When CsRbMgFeH₆ (space group P3m1) is calculated with DFT-PBEsol, the energy of formation is -0.29 eV/atom.

We ran PET-OMAD-S (machine-learned potential) on Sr₄YTe₅ (110) (space group I4/m) (21.7 Å thick film) and found that its surface energy is 0.47 J/m2.

We ran r²SCAN+D3(BJ) on an iron substitutional on tellurium (Fe_Te) in Pt₃TeSSe₄ (space group P3m1) (sublattice concentration 1/4) and found that its lattice constant a is 3.745 Å, its lattice constant c is 15.13 Å, its mean distance from the doped site to its 3 nearest neighbours is 2.517 Å and its change in volume per atom is -3.487 %.

When neutral antisite selenium on the sulfur sublattice (Se_S) (next to 6 Cd) in Cd₂SnS₂Se (space group P3m1) (24-atom host supercell) is calculated with DFT-r2SCAN, the calculated gap between filled and empty levels is 0.038 eV.

When a lead substitutional on zirconium (Pb_Zr) (site 1 of 3) in HfZr₅N₆ (space group P-6m2) (sublattice concentration 1/20) is calculated with DFT-r2SCAN, the substitution energy is 7.10 eV.

When Pt₈In (001) (space group I4/mmm) (3.9 Å thick film) is calculated with DFT-r2SCAN, the work function is 5.51 eV.

We ran optB86b-vdW on RuCo₄Cu₉ (space group P-6m2) and found that its density of states within about 0.4 eV of the Fermi level is 0.840 states/eV per atom, its spin polarisation near the Fermi level is -45.93 % and its largest spin moment on one atom is 1.493 μB.

We ran DFT-PBEsol on a neutral vacancy on the carbon sublattice (v_C) (site 2 of 3) in Ti₃V₂C₅ (space group C2/m) (30-atom host supercell) and found that its density of states within about 0.4 eV of the Fermi level is 0.316 states/eV per atom.

When wurtzite InP (space group P63mc) is calculated with AM05, the calculated widest gap near the Fermi level is 0.638 eV and the calculated gap between filled and empty levels is 0.638 eV. Experiment gives InP (P63mc) a band gap of 1.42 eV (nanostructure, 300 K, photoluminescence).

We ran r²SCAN+SOC on neutral antisite antimony on the silicon sublattice (Sb_Si) in Y₆Si₂SbTe₃ (space group P-1) (36-atom host supercell) and found that its density of states within about 0.4 eV of the Fermi level is 0.265 states/eV per atom.

When ScCu₅Sn₂ (space group P4/mmm) is calculated with DFT-r2SCAN, the density of states within about 0.4 eV of the Fermi level is 0.317 states/eV per atom.

When Ta substituting for Ti (14-fold site) in Ti2Ni2Cu2InAl (space group P-4m2) (1 in 8) is calculated with DFT-PBEsol, the density of states within about 0.4 eV of the Fermi level is 0.468 states/eV per atom.

We ran DFT-HSE06 on GeSi₃ (100) (space group Pmmn) (H-capped slab of thickness 7.8 Å) and found that its electron affinity is 3.20 eV.

When Hf2Ti2Cr3N7 (space group R3m) is calculated with DFT-r2SCAN (remark: doubtful), the density of states within about 0.4 eV of the Fermi level is 0.273 states/eV per atom, the spin polarisation near the Fermi level is -27.56 % and the largest spin moment on one atom is 2.368 μB.

When Fe₂ZrSi₂ (100) (space group I4/mmm) (3.8 Å thick film) is calculated with optB88-vdW, the density of states within about 0.2 eV of the Fermi level is 0.871 states/eV per atom, the spin polarisation near the Fermi level is -19.39 % and the largest spin moment on one atom is 1.466 μB.

We ran DFT-r2SCAN on a silicon substitutional on carbon (Si_C) in TiNbGaC (space group P-6m2) (Si doping level: 12.5%) and found that its density of states within about 0.4 eV of the Fermi level is 0.346 states/eV per atom.

When Co₂Pt₃ (110) (space group I4/mmm) (5.7 Å thick film) is calculated with DFT-HSE06 (remark: doubtful: it includes the strain energy of another functional's geometry), the surface energy is 1.96 J/m2.

When TiTaW₂ (010) (space group Imm2) (9.0 Å thick film) is calculated with vdW-DF2, the surface energy is 2.22 J/m2.

When Zn4Al (space group R-3m) is calculated with MACE-MPA-0 (machine-learned potential), the lowest optical phonon at the zone centre (negative if imaginary) is 46.90 cm⁻¹.

When CsY₂TlSe₄ (11-20) (space group P-6m2) (10.3 Å thick film) is calculated with DFT-r2SCAN, the surface energy is 0.55 J/m2.

We ran optPBE-vdW on PdGeBi (space group C2/m) (remark: doubtful: it includes the strain energy of another functional's geometry) and found that its energy of formation is -0.16 eV/atom.

We ran DFT-PBEsol on a neutral vacancy on the tellurium sublattice (V_Te) in Y₈Si₃Te₃Se (space group R-3m) (30 atoms per supercell, pure elements as reference) and found that its defect formation energy is 3.78 eV.

We ran DFT-HSE06 on cobalt metagermanate (CoGeO₃) (space group C2/c) and found that its shortest distance between two atoms is 1.717 Å.

When CuGa₂AsSe₂ (110) (space group Cmc2₁) (11.9 Å thick film) is calculated with DFT-PBEsol, the surface energy is 0.38 J/m2.